First-principles data

compound; symmetry; case; measured; functional; remark; volume [Å3/atom]
Mo2S3Te; P3m1; -; -; rVV10; -; 20.3
CrMo3S4Se4; P3m1; [11-20] axis strained uniaxially by +0.8%; -; GFN1-xTB (tight binding); doubtful: it relaxed to a cell whose proportions differ from the given one's by over 8%; 18.1
NbFeSe4; P-6m2; -; -; rev-vdW-DF2; -; 20.3
Sr2HfRuO6; P4/mbm; +1% biaxial strain in the (001) plane; -; r2SCAN; -; 12.9
FeZn13; C2/m; -0.8% biaxial strain in the (001) plane; unstrained FeZn13 (C2/m): volume = 14.66 Å³/atom (293 K, diffraction); PBEsol; -; 13.6
wurtzite GaAs; P63mc; -; GaAs (F-43m): volume = 22.59 Å³/atom (diffraction); PBE; -; 23.8
MnNi; P-6m2; -; MnNi (P4/mmm): volume = 11.89 Å³/atom (diffraction); SevenNet-0 (machine-learned potential); not the ground state; 11.0
calcite CaCO3; R-3c; -; volume = 12.27 Å³/atom (diffraction); PET-OMat-S (machine-learned potential); -; 12.7
Sn4CuPdNi2; P2/m; -; -; SevenNet-l3i5 (machine-learned potential); -; 18.7
Ga2Ag2SSe3; P3m1; -; -; PBE+D3(BJ); -; 23.3
rocksalt TiN; -; under biaxial strain of -1.5% in the (001) plane; unstrained TiN (Fm-3m): volume = 9.51 Å³/atom (diffraction); AM05; -; 9.1
Ca3PF3; Pm-3m; -; -; PBEsol; -; 20.4
La3Pb; Pm-3m; -; -; PBEsol; -; 30.9
PdCo; R-3m; -; -; PBEsol; -; 12.7
Ge3S2Se; P-3m1; -; -; r2SCAN; -; 20.4
Sn3Si; P3m1; -; -; PBE; -; 32.1